Calculated properties

1. BeBC3N3 (No. 160): r2SCAN static εr 3.8
2. LiScS2 (Cmmm): r2SCAN static εr 23.5
3. ZnSiO3 ilmenite: r2SCAN+rVV10 static εr 12.1
4. LiYP2S6 (P-31c): r2SCAN+D4 static εr 8.1
5. WO3 (R3c): r2SCAN+rVV10 static εr 38.7 [experiment: WO3 (P21/c): static permittivity 300]
6. Ba4H4ICl3 (P4mm): r2SCAN+rVV10 static εr 8.6
7. Be2NaKF6 (No. 15): r2SCAN+rVV10 static εr 6.4
8. ZnLuF5 (No. 8): r2SCAN static εr 10.2
9. WMgCa2O6 (No. 146): r2SCAN static εr 32.8 [experiment: WMgCa2O6 (P21/c): static permittivity 18.37 (polycrystal, microwave dielectric measurement)]
10. ReTaO6 (No. 146): r2SCAN static εr 97.6
11. NbBiSr2O6 (No. 146): r2SCAN static εr 32.7
12. PtNa2Se2 (No. 36): r2SCAN+rVV10 static εr 11.3
13. WSc2O6 (No. 19): PBEsol static εr 28.0
14. KAsF6 (No. 148): r2SCAN+rVV10 static εr 4.2
15. BaSrTi2O6 (Cm): HSE06 static εr 62.6 [experiment: Ba0.5Sr0.5TiO3 (alloy, Pm-3m): static permittivity 1908 (at 1 kHz)]
16. ScYK2O4 (No. 13): r2SCAN static εr 15.4
17. NaAlO2 (P4/nmm): r2SCAN static εr 6.5
18. Cs2K7O3I3 (P4/mmm): r2SCAN+rVV10 static εr 9.7
19. RuAsTe (No. 14): r2SCAN static εr 30.6
20. LiBF4 (C2221): r2SCAN static εr 2.9
21. KOCN (Ima2): r2SCAN+rVV10 static εr 4.8
22. K2MgSe2O6 (No. 166): HSE06 static εr 9.0
23. CaGeO3 perovskite (No. 62): r2SCAN static εr 18.1 [experiment: static permittivity 25 (perovskite, approximate, decompressed high-pressure phase, infrared reflectivity)]
24. wolframite-type ScNbO4 (P2/c): r2SCAN+rVV10 static εr 24.6
25. PbIBr (Pnma): r2SCAN+rVV10 static εr 59.4
26. FeSe2 (No. 205): r2SCAN static εr 21.9
27. Ca2TlSbTe4 (No. 65): r2SCAN+rVV10 static εr 89.3
28. BiPbCsS3 (No. 11): r2SCAN+rVV10 static εr 52.3
29. SnBa3S4 (No. 160): r2SCAN static εr 13.0
30. V2ScCsO7 (No. 160): r2SCAN static εr 10.4
31. BeSO4 (No. 218): r2SCAN+rVV10 static εr 3.5
32. Zr3Y2O9 (No. 2): r2SCAN static εr 26.1